formula	symmetry	case	measured	method	remark	result
Ag2CdSiSe4	I-42m	-	-	PBEsol	-	average electron effective mass 0.06 m_e
SnNS3	R-3	-	-	vdW-DF3-opt1	-	theoretical band gap 0.00 eV
TaPb2	P6222	-	-	PBEsol	-	average volume per atom 22.5 A^3/atom
RhNi3	Pmmn	-	-	PBEsol	-	compression modulus 238 GPa
LiLa2FeO6	R-3	(11-20) biaxial strain, ε = -2%	-	HSEsol	not the ground state; doubtful	average electron effective mass 1.46 m_e
LaAlTiO5	C2/c	(001) biaxial strain, ε = +1.5%	-	PBEsol	doubtful	average electron effective mass 3.24 m_e
SnSi5N8	Pm	+4.5% shear strain between [010] and [001]	-	DD-RSH-CAM	-	median photon energy hν for optical transitions 12.02 eV
PbZnTe2	P3m1	-	-	PBEsol	-	theoretical minimum direct band gap 1.094 eV
AlN	Fm-3m	-	AlN (P63mc): volume = 10.43 Å³/atom (diffraction)	r²SCAN	-	average volume per atom 8.2 A^3/atom
Nb2Mo5	C2/m	-	-	PBEsol	without LO-TO splitting	highest optical phonon frequency at Γ 266 cm^-1
Au3Ag4Zn2In3	P3m1	-	-	SevenNet-l3i5 (machine-learned potential)	-	E_f 0.01 eV atom⁻¹
Zr3Ga4	Immm	+1% biaxial strain in the (001) plane, other dimensions held	-	r²SCAN	-	density of states N(E) averaged over approximately EF ± 0.2 eV 0.426 states/eV per atom; strain-induced change in total energy 3.046 meV per atom; average of the two in-plane principal stresses (tension taken as positive) 2.730 GPa
CrPt7	I4/mmm	-	-	WC	-	density of states N(E) averaged over approximately EF ± 0.2 eV 1.420 states/eV per atom; spin polarization near the Fermi level 36.29 %; maximum spin magnetic moment on a single atom 2.614 μ_B
Ba3Cr2O8	R-3m	(10-10) biaxial strain, ε = +0.75%	-	r2SCAN+SOC	-	magnitude of the largest atomic orbital magnetic moment 0.015 μ_B
ScAg2SbS4	P2/m	-	-	PBEsol	-	compression modulus 81 GPa
SrCo3O4	Cmmm	-	-	r²SCAN	-	theoretical band gap 0.00 eV
kesterite Cu2ZnSnS4	-	under 4 GPa	Cu2ZnSnS4 (I-4) at ambient pressure: volume = 20.02 Å³/atom (293 K, diffraction)	HSE06	-	average volume per atom 19.2 A^3/atom
WSTe	P2/m	on the lattice of TiSTe	-	rVV10	-	compression modulus 33 GPa
TiO2(B)	C2/m	-	TiO2 (P42/mnm): volume = 10.41 Å³/atom (diffraction)	HSE06	-	average volume per atom 11.8 A^3/atom
Fe2InSi	P4/mmm	non-spin-polarized	-	HISS	doubtful: it includes the strain energy of another functional's geometry	energy difference E − E(FM start) 649.9 meV per Fe atom
Ca5PdCd4	P4/mmm	-	-	LDA	-	E_f -0.45 eV atom⁻¹
Au6CuAl2	C2/m	-	-	v2-sregTM	-	density of states N(E) averaged over approximately EF ± 0.2 eV 0.278 states/eV per atom
TiV15	Pm-3m	on the lattice of TiNb15	-	PBEsol	doubtful	density of states N(E) averaged over approximately EF ± 0.4 eV 1.950 states/eV per atom; spin polarization near the Fermi level 0.45 %; maximum spin magnetic moment on a single atom 1.341 μ_B
FeTeCl7	P1	-	-	r2SCAN0	-	total magnetic moment per atom 0.56 μ_B/atom